GdC2 (I4/mmm): calculated and measured properties

Lattice constant a. Calculations give 3.728 Å with HSE06, 3.632 Å with LDA, 3.724 Å with r2SCAN, 3.73 Å with optB88-vdW, 3.727 Å with PBE0, 3.759 Å with rVV10, 3.709 Å with r2SCAN+D4, 3.703 Å with optB86b-vdW, 3.673 Å with HSE06+D3, 3.686 Å with vdW-DF-cx, 3.735 Å with PBE, 3.769 Å with LAK, 3.67 Å with PBEsol and 3.82 Å with BLYP. Experiment gives 3.718 Å (diffraction) and 3.71 Å (CaC2 type, tetragonal).

Density. Calculations give 6.93 g/cm³ with r2SCAN and 7.188 g/cm³ with PBEsol. Measurements give 6.94 g/cm³ (X-ray density), 6.939 g/cm³ (X-ray) and 6.9 g/cm³.

Lattice constant c. Calculations give 6.315 Å with LAK, 6.23 Å with PBE+D3, 6.309 Å with RPBE, 6.218 Å with HSEsol, 6.254 Å with r2SCAN0, 6.269 Å with PBE, 6.255 Å with optB86b-vdW, 6.214 Å with AM05, 6.25 Å with HSE06, 6.266 Å with r2SCAN, 6.327 Å with BLYP, 6.169 Å with LDA, 6.249 Å with PBE0 and 6.212 Å with PBEsol. Measurements give 6.295 Å, 6.275 Å (α, tetragonal CaC2 type) and 6.26 Å (CaC2 type).

Formation energy. Calculations give -0.175 eV/atom with PBE0, -0.318 eV/atom with r2SCAN+D3, -0.189 eV/atom with PBEsol, -0.266 eV/atom with rVV10, -0.309 eV/atom with r2SCAN, -0.221 eV/atom with HSE06+D3, -0.284 eV/atom with r2SCANh, -0.187 eV/atom with PBE, -0.328 eV/atom with optB88-vdW, -0.275 eV/atom with vdW-DF3-opt2, -0.32 eV/atom with RPA, on the r2SCAN structure, -0.185 eV/atom with LDA, -0.182 eV/atom with HSE06 and -0.174 eV/atom with revPBE. In the lab it is -101.2 kJ/mol, or -0.3496 eV/atom (formation enthalpy, 298 K, solid-state galvanic cell) and -25 kcal/mol, or -0.361 eV/atom (formation enthalpy, 298 K).